DFT results

compound; symmetry; system; method; remark; result; experimental value
MoReS4; -; atomically thin sheet, ε_biax = -1.5% in plane; LDA (VWN); -; density of states within about 0.2 eV of the Fermi level 0.503 states/eV per atom; -
Bi; P4/nmm; -; DFT (r2SCAN); doubtful; volume 35 Å³ per atom; Bi (R-3m): volume = 35.38 Å³/atom (diffraction)